Computed values

CeCo2Si2 (I4/mmm) was studied in PBE, where its energy of formation equals -0.76 eV/atom. Within PBE, L21 TmPd2In is found to have a density of 10.76 g/cm³, an energy above competing phases of -42 meV/atom and a states at Fermi level of 0.48 per eV per atom. Mn5Co3As2 (P42/mmc, no. 131) was studied in r²SCAN, where its spin polarisation of a current along its best direction equals 0.0 %, its largest altermagnetic splitting equals 0.44 eV, its mean altermagnetic splitting equals 0.095 eV and its lead of the best altermagnetic order over the best other equals 12.3 meV per magnetic atom. CaCd4Mn2O8 (Immm, no. 71) was studied in r²SCAN, where its net moment equals 0.00 μB/atom. CaAu2Al (R-3m, no. 166) was studied in r²SCAN, where its volume equals 21.7 Å³/atom. Within r²SCAN+rVV10, CsMgBi (P4/nmm, no. 129) is found to have a volume of 37.5 Å³/atom. As measured, TiCl3 (P63/mcm) has a volume of 24.77 Å³/atom (diffraction). Within rev-vdW-DF2, β-TiCl3 is found to have a volume of 23.6 Å³/atom. BaGdMoO4 (Cmcm) (element: Mo) was studied in PET-OMat, harmonic, on a structure that the potential relaxed and DFT didn't, where its lowest optical phonon at Γ (negative if imaginary) by a learned potential equals 9 cm⁻¹, its highest phonon at Γ without the LO shift by a learned potential equals 645 cm⁻¹, its lowest phonon among the waves that double the cell (negative if imaginary) by a learned potential equals -108 cm⁻¹, its most imaginary phonon (negative, or 0 if there is none) by a learned potential equals -108 cm⁻¹ and its top of the phonon spectrum by a learned potential equals 700 cm⁻¹. ordered Cd0.5Zn0.5Se (I-42d, no. 122) was studied in a Pourbaix diagram (r²SCAN+rVV10, with tabulated energies of ions and oxides), where its largest driving force to decompose in water at pH 13 from −0.7 to 0.7 V equals 0.71 eV per atom. Within r²SCAN+U, Na3Fe5O8 (P-4, no. 81) is found to have a net moment of 0.19 μB/atom. Within HSE06, BiSnO2Br (P4/mmm, no. 123) is found to have a theoretical band gap of 0.45 eV. Within r²SCAN+rVV10, Ca3AlAs3 (Pnma, no. 62) is found to have a density of 3.63 g/cm³, an energy above competing phases of -28 meV/atom and a cohesive energy of 4.07 eV/atom. Within HSE06, TlLa5S8 (I-4, no. 82) is found to have a theoretical band gap of 2.13 eV. Within r²SCAN, Co3Pt2O6(OH)4 (P-1) is found to have a largest atomic moment of 2.53 μB, a magnetisation of 0.00 T and a lead of parallel spins over the best other order of -2 meV per magnetic atom. LuBi(BO3)2 (P-1, no. 2) was studied in r²SCAN, where its energy of formation equals -2.62 eV/atom. Cs5IBr4 (C2/m) (start: r²SCAN) was studied in G0W0@r²SCAN, where its least direct gap by G0W0 from r2SCAN equals 6.91 eV and its excess of the least direct gap over the band gap by G0W0 from r2SCAN equals 0.00 eV. ThTaN3 (Imma, no. 74) was studied in r²SCAN, where its volume equals 13.1 Å³/atom. In the lab, CoPt (P4/mmm) shows a density of 15.5 g/cm³. Within PBE, CoPt (P63/mmc, no. 194) is found to have a density of 15.45 g/cm³, an energy above competing phases of 62 meV/atom, a cohesive energy of 5.30 eV/atom and a states at Fermi level of 1.09 per eV per atom. Within r²SCAN+D4, Ag5BiSe4 (P2/c, no. 13) is found to have a theoretical band gap of 0.76 eV. In the lab, GaO(OH) (Pnma) shows a band gap of 4.9 eV (nanostructure, UV-vis absorption). Within HSE06, GaO(OH) (Cm, no. 8) is found to have a theoretical least direct gap of 5.30 eV. AgAuTe2Se2 (P2/c, no. 13) was studied in r²SCAN, where its energy of formation equals -0.09 eV/atom. Within r²SCAN+U, InCrF6 (Imma, no. 74) is found to have an energy of formation of -2.91 eV/atom. La2AgAu (Fm-3m, no. 225) was studied in PBE, where its density equals 8.78 g/cm³, its energy above competing phases equals 23 meV/atom, its cohesive energy equals 4.03 eV/atom and its states at Fermi level equals 1.00 per eV per atom. Fe8P (R-3, no. 148) was studied in PBE, where its volume equals 11.3 Å³/atom.